Computed values

Calculations on tetragonal Ag₂InGaTe₄ in I-4 (at 4 GPa) with GW (G0W0@HSE06) yield a calculated band gap E_g of 1.6 eV. Experiment gives AgGa0.5In0.5Te2 (alloy, I-42d) a band gap of 1.12 eV (film, 295 K, optical absorption edge).